Simulation summary

We ran optB86b-vdW on ScTaFe4 in F-43m and found that its D(E) averaged from about 0.4 eV below to about 0.4 eV above E_F is 0.950 states/eV per atom, its spin polarization around the Fermi energy is -9.11 % and its largest local spin magnetic moment μ_spin is 1.825 μ_B. Experimentally, ScTaFe4 (alloy, P63/mmc) has an ordered moment of 0.32 μB (for Fe, 1.5 K, neutron powder diffraction).